Computed values

According to r²SCAN, the (110) surface of Ta3Al2C (P4132) (remark: on (110), with the saddle 0.76 eV below the gas) has a kinetic barrier to dissociative adsorption of NH3 gas with the r2SCAN meta-GGA of 0.00 eV. According to HSE, Sr6Cu3N5 (P42mc) has a theoretical min. direct gap of 1.62 eV. At the r²SCAN level, interstitial N in Sc5Zr3N8 (R-3m) shows a binding energy of an extra nitrogen atom to the host lattice of -3.16 eV, a lattice volume expansion due to a single nitrogen interstitial of 10.5 Å^3 and a N-induced change in net cell magnetic moment (one atom added) of 0.00 μB. According to r²SCAN, V4Ga2O9 (P-3c1) has a ΔHf of -2.4 eV atom⁻¹. At the r²SCAN+rVV10 level, In4CdAs4Se(11-20) (R3m) shows a surface energy of 0.7 J/m^2. According to r²SCAN, HgCd3O4 (Pmn21) has a cell volume per atom of 17 Å³ per atom. At the HSE level, bytízite (Cu3SbSe3) shows a theoretical min. direct gap of 1.52 eV. At the HSE level, Al2Te4O11 (P2_1/c) shows a theoretical electronic band gap of 4.1 eV. At the r²SCAN+rVV10 level, the (11-1) surface of Cs3P2 (C2/c) shows a surface energy of 0.2 J/m^2. According to r²SCAN+rVV10, Mg3Te2Se(110) (Cmc2_1) has a surface energy of 0.5 J/m^2. According to r²SCAN, Np3Na5O12 (P-62m) has a ΔHf of -2.6 eV atom⁻¹. Experimentally, LiInS2 (Pna21) has a band gap of 3.54 eV (single crystal). At the DD-r²SCANH with spin-orbit coupling level, LiInS2 (Pna21) shows a theoretical electronic band gap of 4.0 eV. At the HSE level, AgCa2Ge2 (C2/m) shows a theoretical electronic band gap of 0.0 eV. According to r²SCAN+rVV10, RbScS2 (R-3m) has a net magnetization of 0.0 μ_B/atom. According to r²SCAN, ThPt2Al (P63/mmc) (no spin) has a ΔHf of -1.2 eV atom⁻¹. At the r²SCAN level, EuOBr (P4/nmm) shows a ΔHf of -2.7 eV atom⁻¹. In the lab, Al2CaO4 (P21/c) shows a volume of 12.76 Å³/atom (diffraction). According to PBE0, Al2CaO4 (P2_1/m) has a cell volume per atom of 10 Å³ per atom. According to r²SCAN, Ag3AsSe3(01-12) (R3c) has a surface energy of 0.2 J/m^2. At the r²SCAN+U level, V4MgO8 (Imm2) shows an elastic shear modulus of 60 GPa and an elastic modulus of 156 GPa. At the r²SCAN level, Zn4Mg8Pr(100) (I4/mmm) shows a r2SCAN E_ads(H2, molecular) of -0.24 eV. At the HSE level, InLuO3 (P6_3cm) shows a cell volume per atom of 14 Å³ per atom. At the HSE level, CdAg2SiTe2S2 (C2) shows a theoretical min. direct gap of 1.64 eV. At the r²SCAN level, ZnCsF4 (P4/mmm) shows a cell volume per atom of 16 Å³ per atom. At the r²SCAN level, Ba3Au2 (R-3) shows a density ρ of 7.00 g cm⁻³, an energy above the lowest-energy combination of other phases of -2 meV per atom, an atomization energy per atom of 3.24 eV atom⁻¹ and a DOS(EF) of 0.84 per eV per atom.